With PBEsol+D3(BJ), we obtain for BiSbSeTe₂ (P2₁/m) (+0.8% biaxial strain in the (010) plane) (remark: doubtful: the gap is so narrow that the bands may be crossed or inverted) a calculated direct band gap of 0.246 eV. With PBEsol, we obtain for Ca₃AsPO₈ (R3m) a calculated direct band gap of 4.399 eV. Calculations on Bi₂Sb₂S₃Se₃ (R3m) (at 4 GPa) with HSE03 yield a calculated direct band gap of 0.331 eV. With HSE06@PBE, we obtain for CdSnO2 (P4mm) (at 1.5 GPa) a calculated direct band gap of 1.421 eV. Calculations on InAlN2 (P3m1) with HSEsol yield a calculated direct band gap of 1.926 eV. Experiment gives Al0.5In0.5N (alloy, wurtzite, P63mc) an optical gap of 2.56 eV (film, sputtered on sapphire, degenerate n-type 10^20-10^21 cm-3, Burstein-Moss shifted). Calculations on ScGaAlN₃ (P3m1) (on the lattice of ScInAlN3) with PBE0 yield a calculated direct band gap of 3.906 eV. With HSE06@PBE, we obtain for SnWO5 (Pmn21) a calculated direct band gap of 3.043 eV. Calculations on BaPbZr₂O₆ (Amm2) with LDA yield a calculated direct band gap of 3.266 eV. Calculations on HfGeO₄ (Cmmm) with BLYP yield a calculated direct band gap of 1.361 eV. With HSE06@PBE, we obtain for Ge₃Si₃N₈ (C2) (+2.25% biaxial strain in the (010) plane) a calculated direct band gap of 3.906 eV. With AM05, we obtain for Ba₈NBi₄F (C2/m) (+1% uniaxial strain along [001]) a calculated direct band gap of 0.716 eV. With HSE06@PBE, we obtain for Na₂CaOF₂ (P4/mmm) a calculated direct band gap of 3.769 eV. Calculations on WO3 (Pm-3m) (+1.5% biaxial strain in the (110) plane, other dimensions held) with GW (G₀W₀@PBE) yield a calculated direct band gap of 1.950 eV. When unstrained WO3 (P21/c) is measured, the smallest direct gap is 3.5 eV (direct optical gap, photoelectrochemical). Calculations on KLaZr₂O₆ (P4/mmm) with PW91 yield a calculated direct band gap of 3.271 eV. With HSE06@PBE, we obtain for Hf3ZrO8 (P1) (+4.5% shear strain between [010] and [001]) a calculated direct band gap of 5.904 eV. With rev-vdW-DF2, we obtain for ZnPbO₂ (P4mm) (+1.6% uniaxial strain along [110], other dimensions held) a calculated direct band gap of 1.900 eV. Calculations on BaSbCl (Cc) (+0.5% uniaxial strain along [010]) with PBE (remark: doubtful: the gap is so narrow that the bands may be crossed or inverted) yield a calculated direct band gap of 0.305 eV. Calculations on YAlO₃ (Imma) (at 2 GPa) with GW (G₀W₀@PBEsol) yield a calculated direct band gap of 6.468 eV. Calculations on BaSrTi2O6 (Fm-3m) (+2.4% biaxial strain in the (001) plane) with r2SCAN yield a calculated direct band gap of 2.073 eV. Experiment gives BaSrTi2O6 (alloy, Pm-3m) a smallest direct gap of 3.96 eV (film, optical transmittance). With GW (G₀W₀@PBE), we obtain for GaScN₂ (P3m1) a calculated direct band gap of 3.113 eV. With rev-vdW-DF2, we obtain for Sc₂Ge₂Te₅ (P3̄m1) (+0.5% biaxial strain in the (11-20) plane) a calculated direct band gap of 0.787 eV. With HSE06, we obtain for Pb₂SeTe (R3̄m) a calculated direct band gap of 0.911 eV. Measurements on PbSe0.5Te0.5 (alloy, Fm-3m) find a band gap of 0.3 eV (300 K, optical gap). Calculations on Al₄PAs₃ (P4̄3m) (+2% uniaxial strain along [001]) with HSE06@PBE yield a calculated direct band gap of 1.922 eV. Calculations on In₃AlO₆ (R3) (-3.6% biaxial strain in the (0001) plane, other dimensions held) with HSE06@PBE yield a calculated direct band gap of 3.968 eV. Calculations on Al₂PAs (R3m) with HSE06@PBE yield a calculated direct band gap of 2.883 eV. With HSEsol, we obtain for Pb₂ZrTiO₆ (Imm2) (+3% shear strain between [010] and [001]) a calculated direct band gap of 4.235 eV. With HSE06@PBE, we obtain for an ultrathin sheet of Bi₂Se₂Te (+1% biaxial strain in its plane) a calculated direct band gap of 1.754 eV. Calculations on chalcopyrite CdSiP₂ (on the lattice of CdGeP2) with HSE06@PBE yield a calculated direct band gap of 2.214 eV. As measured, unstrained CdSiP2 (I-42d) has a smallest direct gap of 2.71 eV (300 K, reflectance spectra). Calculations on Li₂Co₃TaO₈ (R3̄m) with HSE06 yield a calculated direct band gap of 3.861 eV. With HSE06@PBE, we obtain for WMo3Se5Te3 (P3m1) (at 2 GPa) a calculated direct band gap of 1.364 eV. Calculations on GeC5 (P3m1) with HSE06@PBE yield a calculated direct band gap of 3.764 eV. With r2SCAN+D4, we obtain for wurtzite AlN (on the lattice of GaN) a calculated direct band gap of 4.238 eV. Experimentally, unstrained AlN (P63mc) has a band gap of 6.23 eV (300 K).